We ran DFT (PBEsol) on MgSiO3 (R3c) and found that its mean atomic volume is 8.4 Å³/atom. When MgSiO3 (Pbca) is measured, the volume is 10.42 Å³/atom (diffraction).
When C5 Ge1 Sn6 (No. 146) is calculated with PET-MAD-S 1.6 (machine-learned potential), the mean atomic volume is 17.8 Å³/atom.
We ran revPBE on SnZnO2 (tin zinc oxide) (No. 156) and found that its mean atomic volume is 16.2 Å³/atom.
We ran DFT (PBE) on In3AlO6 (R3) (-0.8% biaxial strain in the (0001) plane) and found that its mean atomic volume is 11.9 Å³/atom.
We ran CHGNet 0.3.0 (machine-learned potential) on TaNb3C4 (P-6m2) (+2.4% biaxial strain in the (0001) plane) and found that its mean atomic volume is 13.9 Å³/atom.
When In2GaAlP4 (indium gallium aluminum phosphide) (No. 8) ((001) biaxial strain, ε = -3%) is calculated with r2SCAN meta-GGA, the mean atomic volume is 22.1 Å³/atom.
When CaZrMoO6 (P312) is calculated with MACE-MPA-0 (machine-learned potential), the mean atomic volume is 14.1 Å³/atom.
When MgCd2HgTe4 (magnesium cadmium mercury telluride) (No. 8) (uniaxial strain ε = +1.2% along [001]) is calculated with DFT (PBEsol), the mean atomic volume is 34.0 Å³/atom.
We ran DFT (PBEsol) on Ba2ScNbO6 (P4/mmm) and found that its mean atomic volume is 13.8 Å³/atom.
We ran r2SCAN meta-GGA on Se1 Te5 Zn6 (No. 65) and found that its mean atomic volume is 23.1 Å³/atom.
When InGaN2 (indium gallium nitride) (No. 156) (at 6 gigapascals) is calculated with DFT (PBE), the mean atomic volume is 13.3 Å³/atom.
We ran DFT (PBE) on the Gd-Fe-Pt compound GdFePt (No. 74) and found that its mean atomic volume is 17.9 Å³/atom.
We ran DFT (PBEsol) on Br3 Cs2 Ge2 I3 (No. 8) and found that its mean atomic volume is 37.5 Å³/atom.
We ran DFT (PBEsol) on Cd3SeTe2 (P3m1) and found that its mean atomic volume is 32.2 Å³/atom.
We ran PET-OMAD-S (machine-learned potential) on Bi1 Ga3 N2 (No. 119) and found that its mean atomic volume is 16.8 Å³/atom.
We ran SevenNet-0 (machine-learned potential) on In2YAlN4 (indium yttrium aluminum nitride) (No. 156) and found that its mean atomic volume is 15.4 Å³/atom.
We ran PET-OMat-S (machine-learned potential) on the Pt-Cu-Al compound PtCuAl (No. 156) and found that its mean atomic volume is 14.3 Å³/atom.
We ran PBE+D3(BJ) on zinc-blende AlAs (F-43m) (-1.5% biaxial strain in the (001) plane) and found that its mean atomic volume is 22.5 Å³/atom. In the lab, unstrained AlAs (F-43m) shows a volume of 22.67 Å³/atom (diffraction).
We ran PET-MAD-S 1.6 (machine-learned potential) on C15 NbCo2 ((110) biaxial strain, ε = -2.25%) and found that its mean atomic volume is 12.0 Å³/atom. As measured, unstrained NbCo2 (Fd-3m) has a volume of 12.95 Å³/atom (diffraction).
We ran DFT (PBE) on rock salt ytterbium(II) selenide (No. 225) ((001) biaxial strain, ε = +3%) and found that its mean atomic volume is 26.6 Å³/atom. Measurements on unstrained YbSe (Fm-3m) find a volume of 22.67 Å³/atom (diffraction).
We ran MACE-MPA-0+D3(BJ) (machine-learned potential) on SrPbZr2O6 (strontium lead zirconium oxide) (No. 38) and found that its mean atomic volume is 14.5 Å³/atom.
When Co2 Ge1 Si1 (No. 4) is calculated with DFT (PBE), the mean atomic volume is 11.7 Å³/atom.
We ran DFT (PBE) on CoP2O6 (C2/c) and found that its mean atomic volume is 11.8 Å³/atom.
We ran PET-OMat-S (machine-learned potential) on As2 Ga3 Sb1 (No. 44) ((001) biaxial strain, ε = -0.75%) and found that its mean atomic volume is 25.6 Å³/atom.